DFT results

- palladium copper antimonide (PdCu₄Sb) (F4̄3m, no. 216): OFR2 formation energy -0.01 eV/atom
- potassium sodium bismuth bromide (KNa₂BiBr₆) (R3, no. 146), (0001) biaxial strain, ε = -0.8%: HISS computed lowest direct band-gap energy E_dir 4.961 eV, ΔE vs. the undeformed cell 0.325 meV atom⁻¹, average in-plane stress (tensile positive) -0.192 GPa
- calcium lanthanum tantalum oxide (Ca₂LaTaO₆) (R3̄, no. 148): DFT-PBEsol hole effective mass (harmonic mean over directions) 2.752 m_0, Hill-averaged shear modulus GH 63.01 GPa, VRH Young's modulus 163.2 GPa, elastic tensor component C11 246.5 GPa, elastic tensor component C12 114.3 GPa
- Cl₄Cs₃Fr₃H₂ (C2/m, no. 12): PET-MAD-S 1.6 (machine-learned potential) formation energy -1.53 eV/atom
- Nb-W-V compound NbWV₄ (F4̄3m, no. 216): MACE-MPA-0 (machine-learned potential) formation energy -0.07 eV/atom
- tetragonal BaO₂, [001] axis strained by +1.5%, remaining dimensions unchanged: r2SCAN+D3(BJ)-ATM ΔE vs. the undeformed cell 1.587 meV atom⁻¹, uniaxial stress (tension positive) 1.978 GPa
- Ag-In-Sn compound AgInSn (Ima2, no. 46): PET-OMat-S (machine-learned potential) formation energy -0.04 eV/atom
- lithium strontium phosphide (Li₄SrP₂) (R3̄m, no. 166): SCAN+rVV10 (remark: doubtful: the cell isn't fully relaxed) mean atomic volume 17.6 A^3/atom
- KNaGa2Si2 (P4mm), on the lattice of KNaAl2Si2: DFT (r2SCAN) average nearest-neighbor distance 2.781 Å, average distance from the Ga site to its 4 nearest neighbors 2.581 Å
- ordered MgS₀.₂₅Te₀.₇₅ (P3m1, no. 156): hybrid DFT (HSE06) computed lowest direct band-gap energy E_dir 2.706 eV, hole effective mass (harmonic mean over directions) 0.529 m_0
- Zr2VC3 (I4/mmm), on the lattice of Zr2TiC3: DFT-PBEsol product of resistivity and electron mean free path along the c direction 11.93 10⁻¹⁶ Ω m²
- SiGe (R3), at 7.5 GPa: hybrid DFT (HSE06) computed electronic band gap 0.00 eV [lab value: Si0.5Ge0.5 (alloy, amorphous): optical gap 1.43 eV (film, hydrogenated a-Si,Ge:H, about 50 at.% Ge, magnetron sputtered, Tauc plot)]
- tin germanide (SnGe₂) (P3̄m1, no. 164): DFT-PBEsol (remark: doubtful: two programs disagree under PBEsol; metallic, and in good metals electrons carry most of the heat; the lattice part leaves out scattering by electrons, so may be too high) lattice thermal conductivity at 300 K, averaged over x, y and z 18.57 W/(m·K), κL perpendicular to c at 300 K 19.22 W/(m·K), κL along the c axis at 300 K 17.29 W/(m·K), Tr(κL)/3 at 300 K with zero isotopic mass variance 19.99 W/(m·K)
- nine-layer rhombohedral BaO₃Ru, [0001] axis strained by +1.6%, remaining dimensions unchanged: DFT (r2SCAN) D(E) averaged from about 0.4 eV below to about 0.4 eV above EF 0.588 states/eV per atom, ΔE vs. the undeformed cell 2.814 meV atom⁻¹, uniaxial stress (tension positive) 4.019 GPa
- Ga4TeS3H4 (P1): r2SCAN+D3(BJ) Te–neighbour distance averaged over the 3 closest atoms 2.599 Å
- Hf2GaAl3 (R-3m): WC mean atomic volume 16.8 A^3/atom
- Cd₄S₂Te₃Zn (R3m, no. 160): DFT (r2SCAN) effective mass of electrons 0.12 m_0
- In2AlAsSb2 (P3m1), +2% biaxial strain in the (0001) plane: N12 lowest zone-center optical phonon frequency (negative if imaginary) 28.01 cm-1
- SSe₃Si₄Zr₄ (I4mm, no. 107): SCAN+rVV10 alloy formation enthalpy from the P4/nmm parent compounds ZrSiS and ZrSiSe 7.807 meV atom⁻¹
- beryllium zinc sulfide (BeZn₂S₃) (P3m1, no. 156), under 1 GPa: DFT-PBEsol lowest zone-center optical phonon frequency (negative if imaginary) 64.90 cm-1, ε∞ (isotropic average) 5.820, n∞ (orientational average) 2.413, signed birefringence (nε − nω) 0.025
- Pd-Au compound Pd₃Au (I4/mmm, no. 139), under 8 GPa: DFT (r2SCAN) mean atomic volume 14.9 A^3/atom
- Hf-Pd-Au compound Hf₂PdAu (Fm3̄m, no. 225): HSE12s D(E) averaged from about 0.2 eV below to about 0.2 eV above EF 0.888 states/eV per atom, average electron speed at the Fermi level 4.863 10⁵ m/s, Hill-averaged shear modulus GH 23.00 GPa, VRH Young's modulus 65.74 GPa, elastic tensor component C11 167.7 GPa, elastic tensor component C12 148.6 GPa
- MgPd3Ag2 (P-3m1): WC mean atomic volume 15.7 A^3/atom
- Co4AlIn2Ge (Pmmm), +1.5% biaxial strain in the (001) plane: DFT (r2SCAN) mean atomic volume 13.7 A^3/atom
- Nb3Ru (Fm-3m): DFT-PBEsol mean atomic volume 16.3 A^3/atom
- Ag₂B₂S₂SeTe (C2, no. 5), (001) biaxial strain, ε = +1.2%: PET-OMAD-S (machine-learned potential) ΔE vs. the undeformed cell 1.586 meV atom⁻¹, average in-plane stress (tensile positive) 1.261 GPa
- scheelite-type BaWO4 (I41/a), at 6 GPa: DFT (r2SCAN) static k value 8.6 [lab value: BaWO4 (I41/a) at ambient pressure: static permittivity 8.4 (powder, microwave permittivity measurement)]
- barium copper silicide (BaCuSi₂) (R3̄m, no. 166): PET-OMAD-S (machine-learned potential) Hill-averaged shear modulus GH 34.71 GPa, VRH Young's modulus 88.02 GPa, elastic tensor component C11 107.3 GPa, elastic tensor component C12 60.29 GPa, elastic tensor component C13 30.96 GPa, elastic tensor component C33 111.8 GPa
- In4NAs3 (Amm2): HSE03 mean atomic volume 24.9 A^3/atom
- Cd-In-Bi compound Cd₂InBi (P4/mmm, no. 123): DFT (r2SCAN) mean atomic volume 26.0 A^3/atom
- Mg-Zn-Al compound Mg₆ZnAl (Amm2, no. 38): DFT (LDA) formation energy 0.01 eV/atom
- iron cobalt germanide (Fe₂CoGe) (P4/mmm, no. 123): hybrid DFT (HSE06) (remark: without LO-TO splitting) highest-frequency Γ mode without LO–TO splitting 273 cm-1